Li2TaVO6 (lithium tantalum vanadium oxide) (space group No. 146) by PBEsol => atomic volume 9.9 Å3/atom
NaCl-type strontium monoselenide, external pressure of 1 GPa by PBE => atomic volume 30.4 Å3/atom; vs experiment: SrSe (Fm-3m) at ambient pressure: volume 30.23 Å³/atom (diffraction)